DFT results

* Co3O4 (space group Cmmm), compare: structure: RPBE RPBE equilibrium volume 9.82 Å^3/atom, RPBE formation energy -0.832 eV atom⁻¹, maximum local magnetic moment (RPBE) 2.19 μB; vs lab value: Co3O4 (Fd-3m): volume 9.37 Å³/atom (diffraction); Co3O4 (cubic, Fd-3m): formation enthalpy -892 kJ/mol
* KNa2Sb (space group Fm-3m), compare: mixture: RPBE RPBE equilibrium volume 31.34 Å^3/atom, RPBE formation energy -0.416 eV atom⁻¹
* Li₂PtS₂ (space group Immm), compare: mixture: RPBE RPBE equilibrium volume 19.14 Å^3/atom, RPBE formation energy -0.853 eV atom⁻¹
* magnesium silver antimonide (space group Cmcm), compare: mixture: RPBE RPBE equilibrium volume 24.03 Å^3/atom, RPBE formation energy -0.155 eV atom⁻¹; vs lab value: MgAgSb (I-4c2): volume 22.27 Å³/atom (diffraction)
* lithium tetrahydroberyllate (space group R3̄), compare: structure: RPBE RPBE equilibrium volume 14.42 Å^3/atom, RPBE formation energy -0.228 eV atom⁻¹; vs lab value: Li2BeH4 (P21/c): volume 8.76 Å³/atom (293 K, diffraction)
* CePt₄Al₄ (space group I4/mmm), compare: elements: RPBE RPBE equilibrium volume 17.73 Å^3/atom, RPBE formation energy -1.014 eV atom⁻¹, maximum local magnetic moment (RPBE) 0.00 μB
* HgHfO₃ (space group R3̄c), compare: mixture: RPBE RPBE equilibrium volume 13.78 Å^3/atom, RPBE formation energy -1.902 eV atom⁻¹
* rocksalt lanthanum monosulfide (space group Fm3̄m), compare: elements: RPBE RPBE equilibrium volume 26.06 Å^3/atom, RPBE formation energy -2.075 eV atom⁻¹; vs lab value: volume 25.08 Å³/atom (diffraction), formation enthalpy -109 kcal/mol (298 K)
* Ba2Pt3O8 (space group C2/m), compare: mixture: RPBE RPBE equilibrium volume 16.20 Å^3/atom, RPBE formation energy -1.150 eV atom⁻¹
* Ta2NiSi2 (space group Immm), compare: mixture: RPBE RPBE equilibrium volume 14.45 Å^3/atom, RPBE formation energy -0.632 eV atom⁻¹
* ReTcB4 (space group Pmmn), compare: mixture: RPBE RPBE equilibrium volume 9.22 Å^3/atom, RPBE formation energy -0.437 eV atom⁻¹
* Ba₂NiTaO₆ (space group R3̄m), compare: mixture: RPBE RPBE equilibrium volume 14.77 Å^3/atom, RPBE formation energy -2.269 eV atom⁻¹, maximum local magnetic moment (RPBE) 1.62 μB
* lithium cyanate (space group R3m), compare: mixture: RPBE RPBE equilibrium volume 12.42 Å^3/atom, RPBE formation energy -0.916 eV atom⁻¹
* half-Heusler TiNiSi, compare: structure: RPBE RPBE equilibrium volume 14.77 Å^3/atom, RPBE formation energy -0.736 eV atom⁻¹; vs lab value: TiNiSi (Pnma): volume 13.19 Å³/atom (diffraction)
* CaTmNiGe3 (space group Cmmm), compare: mixture: RPBE (remark: 4f levels left out) RPBE equilibrium volume 20.93 Å^3/atom, RPBE formation energy -0.592 eV atom⁻¹
* MgNiF₆ (space group R3̄), compare: mixture: RPBE RPBE equilibrium volume 12.79 Å^3/atom, RPBE formation energy -2.108 eV atom⁻¹